Computed values

At the SevenNet-0 (machine-learned potential) level, rhombohedral NaV4BiO8 (R3m) (remark: doubtful: it relaxed to a cell whose proportions differ from the given one's by over 8%) shows a second-order elastic constant C44 of 13.18 GPa, a Hill-averaged Poisson ratio of 0.427, a polycrystalline P-wave velocity of 5.442 km/s, a polycrystalline shear wave velocity of 1.938 km/s and a ΘD (elastic) of 282.0 K.

At the GLLB-SC level, BaSrMg4Sb4 (P-3m1) shows a conduction-band effective mass of 0.39 m₀.

At the DFT (PBEsol) level, ScTi3C4 (Cmmm) (-3% biaxial strain in the (010) plane) shows a longest Sc bond length in the first coordination shell of 2.256 Å and a lattice strain perpendicular to the (010) planes of 1.406 %.

According to GFN1-xTB (tight binding), PbSi4C2Ge3 (R3m) has a near-Fermi-level density of states (DOS, window half-width ≈ 0.2 eV) of 0.224 states/eV per atom.

According to PBE+D3, monoclinic Sn3GeSe8 (P2/m) has a formation energy from the elements of -0.26 eV atom⁻¹.

According to DFT-LDA, NbMo3S7Se (P3m1) has a near-Fermi-level density of states (DOS, window half-width ≈ 0.4 eV) of 0.198 states/eV per atom.

According to SevenNet-l3i5 (machine-learned potential), β-tin nitride (P6_3/m) has a second-order elastic constant C44 of 31.48 GPa.

According to r2SCAN meta-GGA, CoNiAu2Sn4 (P2/m) (+1% biaxial strain in the (100) plane) has a near-Fermi-level density of states (DOS, window half-width ≈ 0.2 eV) of 0.461 states/eV per atom, an E_strained − E_unstrained of 2.189 meV/atom and a mean in-plane stress (negative in compression) of 1.863 GPa.

At the WC level, HfTaC2 (R-3m) shows a near-Fermi-level density of states (DOS, window half-width ≈ 0.2 eV) of 0.285 states/eV per atom and an average Fermi velocity of 7.348 10⁵ m/s.

According to DFT (PBE), WIr3O8 (R-3) has a near-Fermi-level density of states (DOS, window half-width ≈ 0.4 eV) of 0.317 states/eV per atom.

At the PET-OMat-S (machine-learned potential) level, monoclinic tin dioxide (C2/c) shows an atomic volume of 16.7 Å3/atom. In the lab, SnO2 (P42/mnm) shows a volume of 11.91 Å³/atom (diffraction).

At the DFT (PBE) level, Ti5RuAlC3 (R3m) shows a near-Fermi-level density of states (DOS, window half-width ≈ 0.2 eV) of 0.444 states/eV per atom.

At the DFT (PBEsol) level, orthorhombic Pb2AlNbO6 (Amm2) shows a mass per unit volume of 8.624 g/cm³, a nearest-neighbor distance averaged over all atoms of 2.048 Å, a cell parameter a of 7.796 Å, a b of 5.578 Å, a cell parameter along the c axis of 5.582 Å and a mean bond length between the Al site and its 6 nearest neighbours of 1.956 Å.

According to PET-MAD-S 1.6 (machine-learned potential), trigonal In2GaNAs2 (P3m1) has a formation energy from the elements of -0.19 eV atom⁻¹.

At the HSE06@PBE level, Ca4PdO6 (R-3c) (-2.4% biaxial strain in the (0001) plane) shows a computed band gap Eg of 3.57 eV.

According to WC, cubic CoRu (Pm-3m) (on the lattice of CoFe) has a net magnetization of 0.72 μ_B/atom.

According to PET-OMat-S (machine-learned potential), cubic RuSi2 (Fm-3m) (on the lattice of CoSi2) (remark: without LO-TO splitting) has a maximum zone-center phonon frequency (no LO-TO splitting) of 396 cm⁻¹.

According to HSE06+D3(BJ)-ATM, monoclinic Y6InAlN8 (C2/m) (+1.5% uniaxial strain along [100], other dimensions held) has a computed band gap Eg of 1.70 eV.

According to r2SCAN+D3(BJ), YNbSe2Te2 (P-6m2) has a cell parameter a of 3.910 Å, a cell parameter along the c axis of 12.41 Å, a mass per unit volume of 6.013 g/cm³ and a nearest-neighbor distance averaged over all atoms of 2.818 Å.

At the DFT (PBE) level, hexagonal NaHg2 (P6/mmm) shows a near-Fermi-level density of states (DOS, window half-width ≈ 0.2 eV) of 0.315 states/eV per atom, a ħω_p (directional average) of 6.918 eV, an unscreened plasma energy in the basal plane of 6.226 eV, a Drude plasma frequency for light polarized along c of 8.128 eV, an orientationally averaged ρλ figure of merit of 12.57 10⁻¹⁶ Ω m² and a product of resistivity and electron mean free path in the ab plane of 14.48 10⁻¹⁶ Ω m².

At the DFT (PBEsol) level, Co2NiCu2 (P3m1) (-0.75% uniaxial strain along [0001]) (remark: doubtful) shows a near-Fermi-level density of states (DOS, window half-width ≈ 0.2 eV) of 0.838 states/eV per atom, a spin polarization near the Fermi level of -60.01 % and an E_strained − E_unstrained of 0.582 meV/atom.

At the PBEsol+SOC level, tetragonal InNaO (P4/mmm) (remark: doubtful) shows an average Fermi velocity of 5.863 10⁵ m/s.

According to DFT (PBE), rhombohedral ZnPb4Se4S4 (R3m) has a formation energy from the elements of -0.15 eV atom⁻¹.

At the PET-OMat-S (machine-learned potential) level, tetragonal Fe2Co3Ni3 (P4mm) (-0.75% uniaxial strain along [110]) shows an E_strained − E_unstrained of 0.475 meV/atom and a uniaxial stress σ (positive in tension) of -1.886 GPa.